Calculations on WTaS4 in No. 187 (biaxially strained by +3% in the (0001) plane) with r²SCAN yield a density of states within about 0.2 eV of the Fermi level of 0.435 states/eV per atom.
In experiments on SiO2 (P3221), the volume is 13.03 Å³/atom (diffraction). With non-SCC DFTB (tight binding), we obtain for α-quartz SiO2 in No. 154 a volume of 12 Å³ per atom.
Calculations on MoVP2Cl2 in P-6m2 with r²SCAN+rVV10 yield a calculated band gap of 0.0 eV.
With HSE, we obtain for a nanosheet of H2FeO2 (+0.5% equibiaxial in-plane strain) a largest spin moment on one atom of 3.513 μB.
Calculations on Na2CoGaO4 in C2/m (+0.8% uniaxial strain along [010]) with GGA-PBEsol (remark: doubtful) yield a calculated band gap of 1.1 eV.
With r²SCAN, we obtain for ordered PtGe0.25Si0.75 in No. 26 (uniaxial [010] strain of -1%) a lattice constant a of 3.640 Å, a lattice constant b of 11.92 Å, a lattice constant c of 5.680 Å, a density of 12.63 g/cm³, a mean distance to the nearest neighbour of 2.427 Å and a shortest distance from Ge to its first shell of neighbours of 2.486 Å.
Calculations on Al10MoTi5 in No. 99 with r²SCAN yield a density of 4.020 g/cm³, a mean distance to the nearest neighbour of 2.743 Å, a lattice constant a of 3.878 Å, a lattice constant c of 16.62 Å and a mean distance from the Mo site to its 12 nearest neighbours of 2.795 Å.
Calculations on AgMo6S8 Chevrel phase (under uniaxial strain of +1.5% in the [1-100] direction, other dimensions fixed) with GGA-PBE yield a mean distance to the nearest neighbour of 2.426 Å, a shortest distance from S to its first shell of neighbours of 2.407 Å and a longest distance from S to its first shell of neighbours of 2.493 Å.